DFT results

Formula  Space group  Case  Method  Remark  Calculated band gap [eV]  observed
rhombohedral GaInO$_{4}$Zn  R3m, No. 160  -3% [0001] uniaxial strain  PBE0  -  3.96  unstrained GaInO4Zn (R-3m): band gap = 3.5 eV (single crystal)
ordered W$_{0.5}$Mo$_{0.5}$S$_{2}$  -  freestanding sheet  DFT (LDA)  -  1.89  -
trigonal ordered HfS$_{1.5}$Te$_{0.5}$  P3m1, No. 156  -  hybrid DFT (HSE06)  -  0.00  -
trigonal ordered WSe$_{1.5}$Te$_{0.5}$  P3m1, No. 156  +2.4% [1$\bar{1}$00] uniaxial strain  GW (G0W0 from PBE)  doubtful  0.99  -
rhombohedral Li$_{2}$Na$_{2}$OSe  R3m, No. 160  -  WC  -  1.63  -
orthorhombic AgCo$_{3}$  Pmmm, No. 47  (001) biaxial strain, ε$_{∥}$ = +3%, ε$_{⊥}$ = 0  DFT (r2SCAN)  -  0.00  -
Na2Zn2CSe  P4mm  +1.2% uniaxial strain along [001]  HSE06@PBE  -  1.15  -
YLuO3  P3m1  -  DFT (r2SCAN)  -  4.77  -
trigonal NbPS$_{6}$Sr  P312, No. 149  lattice parameters set to SrNbSbS$_{6}$ values  DFT-PBEsol  -  0.00  -
stannite Cu$_{2}$S$_{4}$SnZn  -  +1.6% equibiaxial strain in (001)  PBE+D3  -  0.00  -
tetragonal F$_{2}$Fe$_{2}$OS$_{2}$Sr$_{2}$  I4/mmm, No. 139  ferromagnetic order  DFT-PBE  -  0.00  -
ScHf2TaO8  I-4  -  PW91  -  3.68  -
trigonal ordered Ba$_{0.5}$Ca$_{0.5}$Si$_{2}$  P$\bar{3}$m1, No. 164  lattice parameters set to BaSrSi$_{4}$ values  DFT-PBE  -  0.00  -
zinc-blende AlAs  F-43m  -0.75% uniaxial strain along [111]  WC  -  1.29  unstrained AlAs (cubic, F-43m): band gap = 2.16 eV (indirect)
orthorhombic NbO$_{10}$SbTa$_{2}$  Pmm2, No. 25  -  PBE0  -  3.26  -
PbSb2O6-type O$_{6}$Sb$_{2}$Sr  P$\bar{3}$1m, No. 162  -1.5% equibiaxial strain in (0001)  PBE+D3(BJ)  -  3.10  unstrained O6Sb2Sr (P-31m): band gap = 5.0 eV (powder, optical)